Computed values

DD-r2SCANH run on HgCN2 (space group P2_1/c), As dopant on a C site (As_C), 1 in 8 finished: calculated gap between filled and empty levels = 1.960 eV, net spin moment of the cell = 1 μB, largest spin moment on one atom = 0.410 μB
PBEsol run on Ba3HfFe2O9 (space group P-3m1), neutral Fe vacancy, 30-atom cell finished: net spin moment of the cell = 9.998 μB, largest spin moment on one atom = 2.284 μB
rVV10 run on HfSn2S3Se3, sheet finished: electron affinity = 5.61 eV
mTASK run on WMoS3Se (space group Pmc2_1), sheet, 1 layer (remark: doubtful) finished: electron affinity = 3.83 eV
vdW-DF-cx run on SrIr2As2 (space group I4/mmm), (100)-oriented surface, 8.1 Å film finished: work function = 3.93 eV
PBEsol run on Sr2OSe (space group Cmcm) finished: formation energy = -2.34 eV/atom
HSE06 run on Ba3In2Ge2 (space group Immm), (100)-oriented surface, 6.7 Å film finished: calculated band gap = 0.00 eV
MACE-MPA-0 (machine-learned potential) run on W4MoC5 (space group P-6m2), Ti dopant on a W site (Ti_W) (site 1 of 2), 1 in 16 finished: substitution energy = -0.49 eV
MEAM (force field) run on Fe4Al3 (space group I4/mmm) finished: volume = 12.5 Å³/atom
PBEsol run on Fr2Te3 (space group Cmc21) finished: shear modulus (Hill average) = 8.21 GPa, Young's modulus (Hill average) = 20.69 GPa, Poisson's ratio (Hill average) = 0.259, longitudinal speed of sound in a polycrystal = 2.012 km/s, transverse speed of sound in a polycrystal = 1.147 km/s
HSE06 run on Mn3Fe, (0001) film, about 12 Å thick ({0001} on the underlying hexagonal axes), with Ni for the outermost Fe finished: density of states within about 0.2 eV of the Fermi level = 0.749 states/eV per atom
PBEsol run on Sc4Co3Cu (space group P4/mmm) finished: density of states within about 0.4 eV of the Fermi level = 0.627 states/eV per atom, spin polarisation near the Fermi level = 1.17 %, largest spin moment on one atom = 0.201 μB
r2SCAN+rVV10 run on RhNi2Te6 (space group P-31m), (11-20)-oriented surface, 10.1 Å film finished: density of states within about 0.2 eV of the Fermi level = 0.528 states/eV per atom
SevenNet-0 (machine-learned potential) run on Hf4TiVN4 (space group Cm) finished: transverse speed of sound in a polycrystal = 2.586 km/s, elastic Debye temperature = 367.4 K
PBEsol run on BaCa2Au2 (space group I4/mmm) finished: formation energy = -0.58 eV/atom
r²SCAN run on Co2PdNi6 (space group C2/m), neutral Co antisite on the Pd site (Co_Pd), 36-atom cell finished: mean outward shift of the defect site's first shell of neighbours = -0.059 Å, largest shift of a host atom = 0.071 Å
HISS run on paramontroseite VO2 finished: density of states within about 0.4 eV of the Fermi level = 0.000 states/eV per atom, largest spin moment on one atom = 0.874 μB
PBEsol run on Ta2Ti4SnPb (space group C2) finished: calculated band gap = 0.00 eV
HSE06 run on La8AsTe4S3 (space group R-3m), neutral Te antisite on the S site (Te_S), 32-atom cell, from the pure elements (remark: doubtful: it includes the strain energy of another functional's geometry) finished: formation energy = 1.25 eV
r²SCAN run on Zr4NbPd3 (space group P4/mmm), (110)-oriented surface, 4.8 Å film finished: density of states within about 0.2 eV of the Fermi level = 1.206 states/eV per atom
r²SCAN run on Sc5SeS5 (space group C2/m) finished: density of states within about 0.4 eV of the Fermi level = 0.378 states/eV per atom
r2SCAN+SOC run on Ti4Mo3 (space group C2/m), (100)-oriented surface, 9.5 Å film (remark: doubtful: it includes the strain energy of another functional's geometry) finished: surface energy = 2.64 J/m2
SevenNet-0 (machine-learned potential) run on karrooite (MgTi2O5) (space group Cmcm) finished: formation energy = -3.04 eV/atom; vs expt.: formation enthalpy -2509 kJ/mol (298 K, NIST-JANAF thermochemical tables)
r²SCAN run on Cu2InAlSSe3 (space group P1), neutral Cu-on-Al antisite, 40-atom cell (remark: doubtful: the moment doesn't fit the electron count, so bands are partly filled on this k-mesh) finished: net spin moment of the cell = 1.109 μB, largest spin moment on one atom = 0.155 μB
SG4 run on Pb7S5Se2 (space group P-1), (100)-oriented surface, 8.2 Å film finished: calculated smallest direct gap = 1.164 eV
r²SCAN run on Ge5Si3C2 (space group Imm2), (010)-oriented surface, 7.3 Å film finished: density of states within about 0.2 eV of the Fermi level = 0.180 states/eV per atom
r²SCAN run on La2YSnN (space group P2/m), Sc substituting for Y, 1 in 6 finished: lattice constant a = 4.753 Å, lattice constant b = 5.137 Å, lattice constant c = 5.132 Å, mean distance from the doped site to its 2 nearest neighbours = 2.225 Å, change in volume per atom = -0.689 %
r²SCAN run on Pt5Al (space group Cmmm) finished: lattice constant a = 3.897 Å, lattice constant b = 11.73 Å, lattice constant c = 3.920 Å
HSE06 run on InGa6P7 (space group Imm2), neutral vacant P site (Va_P) (site 3 of 4), 28-atom cell, from the pure elements (remark: doubtful: it includes the strain energy of another functional's geometry) finished: formation energy = 3.23 eV
HSE06 run on TiV5 (space group Cmmm), (100) surface, 6.4 Å film finished: calculated band gap = 0.00 eV
r²SCAN run on InAl4PAs4 (space group Cm), Si dopant on a P site (Si_P), 1 in 5 finished: substitution energy = 2.52 eV
r2SCAN+SOC run on PtZn3 (space group I4/mmm), (100) surface, 7.5 Å film finished: calculated band gap = 0.00 eV